{"formula": "MoCrRh6", "sg": "P-6m2, no. 187", "xc": "r²SCAN", "modulus of rigidity [GPa]": 127, "elastic modulus [GPa]": 328}
{"formula": "NaCdOF", "sg": "P4/mmm, no. 123", "xc": "r2SCAN+rVV10", "modulus of rigidity [GPa]": 45, "elastic modulus [GPa]": 116}
{"formula": "TiGeO4", "sg": "I41/a", "xc": "r²SCAN", "modulus of rigidity [GPa]": 57.3, "elastic modulus [GPa]": 158}
{"formula": "Fe3O4 (ferroferric oxide)", "sg": "R-3, no. 148", "xc": "r2SCAN+U", "modulus of rigidity [GPa]": 22, "elastic modulus [GPa]": 61, "experiment": "Fe3O4 (Fd-3m): shear modulus = 55.5 GPa (ultrasonic interferometry in a multi-anvil press); Fe3O4 (cubic, Fd-3m): Young's modulus = 230 GPa (polycrystal, 293 K)"}
{"formula": "SrCuO2", "sg": "P4_2/mmc, no. 131", "xc": "r2SCAN+U", "modulus of rigidity [GPa]": 53, "elastic modulus [GPa]": 140}
{"formula": "ThCr2Si2-type SrCo2Si2", "sg": "I4/mmm, no. 139", "xc": "r²SCAN", "modulus of rigidity [GPa]": 67, "elastic modulus [GPa]": 159}
{"formula": "Cr3CN2", "sg": "Immm, no. 71", "xc": "r²SCAN", "modulus of rigidity [GPa]": 181, "elastic modulus [GPa]": 442}
{"formula": "Na3LiCd2Bi2O", "sg": "Immm, no. 71", "xc": "r2SCAN+rVV10", "modulus of rigidity [GPa]": 21, "elastic modulus [GPa]": 52}
{"formula": "NbNiAs", "sg": "Pnma", "xc": "GGA-PBEsol", "modulus of rigidity [GPa]": 83, "elastic modulus [GPa]": 220}
{"formula": "VBN2", "sg": "P6_3mc, no. 186", "xc": "r²SCAN", "modulus of rigidity [GPa]": 254, "elastic modulus [GPa]": 606}
{"formula": "Zn2BeN2", "sg": "P6_3/mmc, no. 194", "xc": "r²SCAN", "modulus of rigidity [GPa]": 98, "elastic modulus [GPa]": 246}
{"formula": "KCu2FeV2O9", "sg": "Cmcm", "xc": "r2SCAN+U", "modulus of rigidity [GPa]": 25, "elastic modulus [GPa]": 63}